{"compound": "CuAu-ordered AlGaAs₂", "system": "under 2 GPa", "method": "PET-MAD-S 1.6 (machine-learned potential)", "V/N [Å³ per atom]": 22.2}
{"compound": "rhombohedral AlIn₃PAs₃", "space_group": "R3m", "method": "MACE-MPA-0 (machine-learned potential)", "V/N [Å³ per atom]": 27.2}
{"compound": "tetragonal GaInAg₂Te₄", "space_group": "I4̄", "system": "under 8 GPa", "method": "PBEsol", "V/N [Å³ per atom]": 27.7}
{"compound": "YAl", "space_group": "Cmcm", "method": "HSE06", "remark": "doubtful: it relaxed to a cell whose proportions differ from the given one's by over 8%", "V/N [Å³ per atom]": 25.0}
{"compound": "trigonal Al₁₀MoNb", "space_group": "P312", "method": "revTPSS", "V/N [Å³ per atom]": 15.6}
{"compound": "hexagonal Rh₃Ta", "space_group": "P6₃/mmc", "method": "PBEsol", "V/N [Å³ per atom]": 14.2, "experiment": "Rh3Ta (Pm-3m): volume = 14.38 Å³/atom (diffraction)"}
{"compound": "tetragonal CdAgNaGeSe₄", "space_group": "I4̄", "method": "PBEsol", "V/N [Å³ per atom]": 26.8}
{"compound": "rhombohedral ZnPSe₃", "space_group": "R3̄", "method": "HSE06+D3", "V/N [Å³ per atom]": 23.2}
{"compound": "orthorhombic TiNb", "space_group": "Cmmm", "method": "PBEsol", "V/N [Å³ per atom]": 16.9}
{"compound": "orthorhombic Pb₄S₃Se", "space_group": "Pmmm", "method": "HISS+SOC", "V/N [Å³ per atom]": 26.8}
{"compound": "Ag2AlGaS2Te2", "space_group": "P1", "method": "r2SCAN+D3(BJ)+SOC", "V/N [Å³ per atom]": 25.2}
{"compound": "tetragonal BeLi₂SiTe₄", "space_group": "I4̄", "system": "under 4 GPa", "method": "r²SCAN", "V/N [Å³ per atom]": 25.0}
{"compound": "monoclinic Pb₅GeSe₆", "space_group": "C2/m", "method": "PBEsol", "V/N [Å³ per atom]": 27.3}
{"compound": "rhombohedral Cu₃Ca₂Sb", "space_group": "R3̄m", "method": "PBEsol", "V/N [Å³ per atom]": 18.7}
{"compound": "Ca2ZnNi2", "space_group": "Immm", "system": "+0.8% biaxial strain in the (100) plane", "method": "OFR2", "V/N [Å³ per atom]": 18.7}
{"compound": "CoCuPd8", "space_group": "Cmmm", "system": "at 3 GPa", "method": "r²SCAN", "V/N [Å³ per atom]": 14.1}
{"compound": "rhombohedral Al₃PO₇", "space_group": "R3m", "method": "SevenNet-0 (machine-learned potential)", "V/N [Å³ per atom]": 10.4}
{"compound": "TiNiGa", "space_group": "P-62m", "system": "-1% biaxial strain in the (10-10) plane", "method": "MACE-MPA-0 (machine-learned potential)", "V/N [Å³ per atom]": 13.8, "experiment": "unstrained TiNiGa (P-62m): volume = 14.08 Å³/atom (diffraction)"}
{"compound": "Pb3CdSSe3", "space_group": "Cm", "method": "HSE06", "V/N [Å³ per atom]": 27.1}
{"compound": "tetragonal Al₃CuIr₄", "space_group": "P4/mmm", "method": "MACE-MPA-0 (machine-learned potential)", "V/N [Å³ per atom]": 13.5}
{"compound": "TiNbSi2", "space_group": "Pmc21", "method": "TPSS", "V/N [Å³ per atom]": 15.0}
{"compound": "orthorhombic LiNCO", "space_group": "Cmcm", "method": "PBEsol", "V/N [Å³ per atom]": 10.7}
{"compound": "Li3NbO4", "space_group": "I4/mmm", "system": "-0.75% biaxial strain in the (110) plane", "method": "TM", "V/N [Å³ per atom]": 8.7, "experiment": "unstrained Li3NbO4 (C2/m): volume = 9.48 Å³/atom (300 K, diffraction)"}
{"compound": "cubic AlTiIrW", "space_group": "F4̄3m", "method": "optB88-vdW", "V/N [Å³ per atom]": 15.2}